Simulation summary

With AM05, we obtain for PtMn5C2 in Immm, no. 71 (remark: doubtful: it includes the strain energy of another functional's geometry) a formation energy of 0.1 eV per atom.

Calculations on manganese aluminum (MnAl) in I41/amd, no. 141 with PET-OMat-S (machine-learned potential) yield a formation energy of -0.2 eV per atom. In experiments on MnAl (phase not stated), the formation enthalpy is -0.225 eV/atom.

With r2SCAN meta-GGA, we obtain for Pt3YAs in I4mm, no. 107 a formation energy of -0.9 eV per atom.

Calculations on GaCu2LaGe in P4/nmm, no. 129 with PET-MAD-S 1.6 (machine-learned potential) yield a formation energy of -0.6 eV per atom.

With r2SCAN+rVV10, we obtain for Y2BaO2 in I4/mmm, no. 139 a formation energy of -2.5 eV per atom.

Calculations on Tl3AgTe2 in P21/c, no. 14 with DFT (PBEsol) yield a formation energy of -0.2 eV per atom. When it is measured, the formation enthalpy is -149 kJ/mol (at 298 K, by electromotive force measurements).

With vdW-DF-cx, we obtain for RhLaMgSi2 in I-4m2, no. 119 (remark: doubtful: it includes the strain energy of another functional's geometry) a formation energy of -0.7 eV per atom.

With SevenNet-l3i5 (machine-learned potential), we obtain for Sc2Ni6Si in C2/m a formation energy of -0.6 eV per atom.